- Ti4ZnGaC2 (P-6m2): r²SCAN L* value 72, color coordinate a* 0.00, CIELAB b* (+ yellow, − blue) -4, CIE 1976 a,b chroma 4
- Ba3Gd4O9 (R32): r²SCAN K/μ 2.39, v_l 4.88 km s⁻¹, transverse acoustic velocity 2.53 km s⁻¹, Debye sound velocity v_D 2.83 km s⁻¹, Debye temperature θ_D 323 K, minimum lattice thermal conductivity 0.81 W m⁻¹ K⁻¹
- RhPt4In (C2/m, monoclinic): r²SCAN real dielectric function ε_1(633 nm) -13, imaginary permittivity ε″ at 633 nm 25
- RbFePaO5 (C2/c, monoclinic): HSE calculated E_gap 1.65 eV
- CsScCl2F2 (P4/mmm): r²SCAN+rVV10 atomic volume 24.1 Å³ per atom
- antifluorite dirubidium oxide (Fm-3m, cubic): r²SCAN + SOC valence-band spin-splitting energy 0.00 meV, spin-splitting coefficient α_VB 0.00 eV Å, conduction band spin-splitting energy 0.00 meV, conduction-band spin-splitting constant α 0.00 eV Å
- Ba2LaAg2TaO8 (P4/mmm): r²SCAN imaginary part of the dielectric constant due to interband transitions at 0.5 eV 1.1, imaginary part of the dielectric constant due to interband transitions at 0.75 eV 0.15, imaginary part of the dielectric constant due to interband transitions at 1 eV 0.01, imaginary part of the dielectric constant due to interband transitions at 1.25 eV 0.22, imaginary part of the dielectric constant due to interband transitions at 1.5 eV 1.0, imaginary part of the dielectric constant due to interband transitions at 2 eV 0.97
- MgTaNi4 (F-43m, cubic): r²SCAN imaginary part of the dielectric constant due to interband transitions at 3 eV 15, imaginary part of the dielectric constant due to interband transitions at 5 eV 8.7
- Ba2PbF8 (Cm): r²SCAN average Bader volume per Ba atom 23.0 Å³, average Bader volume per Pb atom 12.7 Å³, average Bader volume per F atom 14.1 Å³
- CrV2(PO4)3 (C2/c, monoclinic): r²SCAN+U K/μ 2.76, v_l 8.31 km s⁻¹, transverse acoustic velocity 4.10 km s⁻¹, Debye sound velocity v_D 4.61 km s⁻¹, Debye temperature θ_D 603 K, minimum lattice thermal conductivity 1.8 W m⁻¹ K⁻¹
- Zr2Ni6Ge (P-3m1, trigonal): r²SCAN ρλ along the worst axis 15.8 ×10⁻¹⁶ Ω m²
- Sr2Cu2ZnAl (Ibam, orthorhombic): r²SCAN imaginary part of the dielectric constant due to interband transitions at 3 eV 5.5, imaginary part of the dielectric constant due to interband transitions at 5 eV 3.5
- Nb2SiTe4 (P2/m, monoclinic): r²SCAN+rVV10 calculated E_g^SOC 0.00 eV; vs expt.: Nb2SiTe4 (monoclinic layered, P21/c): band gap = 0.3 eV (single crystal, 77 K, ARPES)
- LiTiCl4 (P2/m, monoclinic): r²SCAN+U+rVV10 shifted to the HSE06 gap threshold energy for direct absorption of 1 per micrometer 4.15 eV, calculated absorption edge offset above E_g 1.22 eV, threshold energy for direct absorption of 10 per micrometer 4.63 eV, direct optical absorption coefficient α at λ = 589 nm 0.00 per μm, theoretical maximum power conversion efficiency of a 0.5 μm thick solar cell from direct absorption 0.9 %
- AlGeTe3 (P-31m, trigonal): r²SCAN shifted to the HSE06 gap + SOC n_o(589 nm) 4.61, refractive index at 589 nm for light polarized along c 3.35
- Rb5YbO4 (Pmmn): r²SCAN unsigned on-site spin magnetic moment (Yb, w/ SOC) 0.86 μB
- Y2NbMnSi2 (P-4m2, tetragonal): r²SCAN magnetization 0.33 T, spin polarisation at the Fermi level 19 %
- NaIn5S8 (F-43m, cubic): r²SCAN formation energy per atom -0.84 eV per atom
- BaScBi2 (C2/m, monoclinic): r²SCAN+rVV10 number of 5p electrons per barium atom in filled states 6.0, occupied Ba 5p band center relative to the Fermi level -13.57 eV, number of 3d electrons per scandium atom in filled states 1.7, occupied Sc 3d band center relative to the Fermi level -1.42 eV, number of 6s electrons per bismuth atom in filled states 1.8, occupied Bi 6s band center relative to the Fermi level -10.23 eV
- Ag2HgSnSe2S2 (C2, monoclinic): r²SCAN+rVV10 energy separation between the two highest valence bands 0.01 eV
- Ba5MgZn4 (P4/mmm): r²SCAN C11 37.1 GPa, C12 12.7 GPa, C13 14.4 GPa, C33 34.6 GPa, C44 17.7 GPa, C66 17.1 GPa
- C13H14BrNO4 (C2): r²SCAN+rVV10 E_above_hull 332 meV per atom, atomisation energy per atom 4.75 eV per atom, mass density 1.67 g/cm3
- CaAgGa (C2/m, monoclinic): r²SCAN L* value 83, color coordinate a* 2, CIELAB b* (+ yellow, − blue) 5, CIE 1976 a,b chroma 5
- MnAlO3 (P-1, triclinic): r²SCAN+U C24 26.0 GPa, C25 14.7 GPa, C26 10.0 GPa, C34 38.5 GPa, C35 -29.1 GPa, C36 12.2 GPa